Computed values

PbNi6Mn2Te3O18 (P63/m) / r2SCAN+U / shear modulus μ 75 GPa / elastic modulus (E) 195 GPa
CeMoO4 (#15) / r2SCAN meta-GGA / crystallographic density D_x 6.33 g/cm³ / decomposition energy (negative if stable) 51 meV per atom / cohesive energy per atom 6.36 eV per atom / Fermi-level density of states 0.55 per eV per atom
NiIrGe2 (#31), (111) face, ISPIN = 1 / r2SCAN meta-GGA / surface energy σ 1.7 J m-2
Zn16Ti7GeO32 (#12), (021) face / r2SCAN meta-GGA / surface energy σ 1.1 J m-2
α-ZrSi (#62), (210) face / RPBE / DFT-RPBE adsorption energy E_ads of H -0.11 eV / DFT-RPBE adsorption energy E_ads of N -0.83 eV / RPBE adsorption energy difference E_ads(H) − E_ads(N) 0.727 eV
Ti6GaC4 (#63) / r2SCAN meta-GGA / bulk modulus K 197 GPa
monoclinic tridymite (SiO2) (#9) / r2SCAN meta-GGA / volume per atom 15 Å3/atom; vs experiment: volume 14.74 Å³/atom (298 K, diffraction)
MgZn4Te5 (#119) / r2SCAN+rVV10 / magnetization M 0.0 μ_B/atom
Sc7TaW12O48 (#1) / HSEsol (remark: the magnetic order is undecided) / magnetization M 0.0 μ_B/atom
NbSb2 (C2/m), (20-1) surface / RPBE / DFT-RPBE adsorption energy E_ads of H 0.14 eV
Pt2HfSi (#63) / r2SCAN meta-GGA / volume per atom 16 Å3/atom
AgRhS2 (#160) / r2SCAN with spin-orbit coupling / VBM spin splitting (r2SCAN) 40 meV / r²SCAN spin-splitting energy ΔE at the CBM 16 meV / valley splitting Δ_v of the valence band edge at the r²SCAN level 40 meV
Ga3AlO6 (#8), (20-1) face / r2SCAN meta-GGA / surface energy σ 1.2 J m-2
Ca13Al14 (#12), (110) face / r2SCAN meta-GGA / surface energy σ 0.8 J m-2
MnPd2 (#65), (001) face / r2SCAN meta-GGA / surface energy σ 1.7 J m-2
TaVO4 (I41md) / a search for hops corrected in HSE06 (with a learned potential, which alone relaxed some or all structures) / 3D migration barrier of interstitial H (HSE06) 1.046 eV